rutile SnO2 (space group P42/mnm), (001) surface, 4.8 Å film by r2SCAN meta-GGA → ionization energy 6.5 eV; vs expt.: SnO2 (rutile, P42/mnm): ionisation energy = 8.5 eV
rhombohedral AlScY2N4(11-20) surface (space group R3m), thickness t = 6.6 Å by MACE-MPA-0 (machine-learned potential) → surface energy per unit area 1.6 J/m^2
monoclinic C2Si3 (space group Cm), B dopant on a Si site (site 2 of 6), 16.7% B substitution by PBEsol+D3(BJ) (remark: doubtful) → density of states within about 0.4 eV of the Fermi energy 0.143 states/eV per atom
trigonal Sn3HfS8 (space group P-3m1), freestanding sheet, 2 monolayers by MACE-MPA-0+D3(BJ) (machine-learned potential) → cleavage energy Ecl 0.4 J/m^2